Benchmark for LuFe2Ge2 (I4/mmm)

Band gap. In the lab it is 0 eV (metallic, no gap). Calculations give 0.00 eV with r2SCAN meta-GGA.